Calculated properties

DFT-LDA predicts that Zn2GaAl3O8 (space group R-3m, no. 166) (+2.4% biaxial (0001) strain at constant perpendicular cell length) has a calculated band gap E_g of 3.2 eV.

DFT (PBEsol) predicts that alpha-PbO2-type germanium dioxide has an average volume per atom of 9 Å3/atom. Experimentally, GeO2 (P42/mnm) has a volume of 9.22 Å³/atom (diffraction).

DFT-LDA predicts that Zr2PdZn (space group P4/mmm, no. 123) has an average DOS within approximately ±0.2 eV of the Fermi level of 0.767 states/eV per atom and an average v_F of 3.627 10⁵ m/s.

SCAN gives Ga5PAs4 (space group I-4m2) a calculated band gap E_g of 0.9 eV. As measured, Ga5PAs4 (alloy, F-43m) has a band gap of 1.62 eV (300 K).

DFT (r2SCAN) gives Hf2TiAl (space group Fm-3m, no. 225) (remark: doubtful) a ΔH_f of -0.2 eV/atom.

PET-OMat-S (machine-learned potential) gives Sr2Rh3Al (space group R-3m, no. 166) a ΔH_f of -0.4 eV/atom.

DFT (r2SCAN) predicts that V2NP (space group P63/mmc) has an average DOS within approximately ±0.2 eV of the Fermi level of 0.660 states/eV per atom.

HISS predicts that ordered Sn0.5Ge0.125Si0.375 (space group R3m, no. 160) has an average volume per atom of 27 Å3/atom.

r2SCAN+rVV10 gives cubic Mn2RuSn (space group F-43m, no. 216) (ε_biax = -0.5% in the (111) plane) a magnetic moment of 2.0 μ_B/atom.

PET-OMAD-S (machine-learned potential) predicts that Cs2MgZnSTe2 (space group Cm, no. 8) (remark: without LO-TO splitting) has a highest-frequency Γ mode without LO–TO splitting of 383 1/cm.

DFT (r2SCAN) gives ordered BeS0.5Se0.5 (space group I-42d, no. 122) (at a pressure of 5 GPa) a length of lattice vector a of 4.934 angstrom, a length of lattice vector c of 9.863 angstrom, a ρ of 3.570 g/cm3, a mean NN distance of 2.111 angstrom, a smallest first-neighbour distance of selenium of 2.190 angstrom and a maximum first-shell Se–neighbour separation r_max of 2.190 angstrom.

DSH gives Sr2CdO3 (space group Imm2, no. 44) a calculated band gap E_g of 3.9 eV.

GW (G0W0 from r2SCAN) gives ZnTlAlSe3Te (space group P1, no. 1) (ε_biax = -1% in the (001) plane) a calculated band gap E_g of 1.5 eV.

vdW-DF-cx predicts that CaZnSn (space group P4/nmm, no. 129) has an average volume per atom of 24 Å3/atom. Experiment gives CaZnSn (P63mc) a volume of 23.86 Å³/atom (diffraction).

r2SCAN+D3(BJ) predicts that ZnAg6Al (space group P-6m2, no. 187) (at the lattice parameters of MgAg6Al) has an average DOS within approximately ±0.2 eV of the Fermi level of 0.312 states/eV per atom.

HISS predicts that Ba2Ca2O2SeTe (space group P3m1, no. 156) has a calculated band gap E_g of 3.3 eV.